First-principles data

formula	space group	theory	remark	calculated bandgap energy [eV]	observed
CdMg<sub>3</sub>Te<sub>4</sub>	P-4m2, no. 115	HSE06 hybrid DFT	-	2.8	CdMg3Te4 (alloy, F-43m): band gap = 2.8 eV (film)
MoSe<sub>2</sub>Te<sub>2</sub>W	P-6m2, no. 187	HSE06 hybrid DFT	-	1.1	-
C<sub>19</sub>H<sub>18</sub>OS	P-1, no. 2	HSE06 hybrid DFT	-	3.1	-
LaO<sub>12</sub>Sr<sub>3</sub>V<sub>3</sub>	Cm, no. 8	HSE06 hybrid DFT	-	5.0	-
FeGe<sub>2</sub>Tb	P2<sub>1</sub>/m, no. 11	r2SCAN meta-GGA	4f levels left out	0.0	-
MoSe<sub>10</sub>V<sub>4</sub>	R3m, no. 160	HSE06 hybrid DFT	-	0.3	-
TlPd2F8	C2/c	r2SCAN meta-GGA	-	0.0	-
C<sub>9</sub>H<sub>6</sub>N<sub>2</sub>O	P-1, no. 2	HSE06 hybrid DFT	-	4.3	-
C<sub>11</sub>H<sub>16</sub>N<sub>2</sub>O<sub>2</sub>S	P-1, no. 2	r²SCAN+rVV10	-	3.4	-
GaInK<sub>2</sub>O<sub>4</sub>	I-4, no. 82	r2SCAN meta-GGA	-	2.8	-
Rb2ZrS4	Pbca	HSE06 hybrid DFT	-	2.9	-
AtLiMg<sub>2</sub>O<sub>6</sub>	R3, no. 146	HSE06 hybrid DFT	-	2.9	-
PbS2O3	Pbca	HSE06 hybrid DFT	-	4.8	-
Sm3Cu2CmO8	P4mm	HSE06 hybrid DFT	4f levels left out	1.8	-
AsAuO<sub>8</sub>P<sub>2</sub>	C2/m, no. 12	r2SCAN meta-GGA	-	2.0	-
MnTe<sub>6</sub>Tl<sub>2</sub>Zr<sub>2</sub>	C2/m, no. 12	r²SCAN+rVV10	-	0.4	-
TaNbGaC	P63mc	r2SCAN meta-GGA	-	0.0	-
stannite-type CuGaS<sub>4</sub>Zn<sub>2</sub>	-	HSE06 hybrid DFT	-	2.6	-
HfI<sub>6</sub>Ti	C2/m, no. 12	HSE06 hybrid DFT	-	1.7	-
La4MnCl5	C2/m	HSE06 hybrid DFT	-	0.0	-
C<sub>12</sub>H<sub>10</sub>CuN<sub>2</sub>O<sub>6</sub>	Cc, no. 9	HSE06 hybrid DFT	-	2.6	-
AlMoO<sub>6</sub>V	P4<sub>2</sub>nm, no. 102	HSE06 hybrid DFT	-	1.8	-
C4H5N3O2	P21/c	HSE06 hybrid DFT	-	5.2	-
Bi<sub>2</sub>Pb<sub>2</sub>Se<sub>5</sub>	P-3m1, no. 164	HSE06 hybrid DFT	-	0.9	-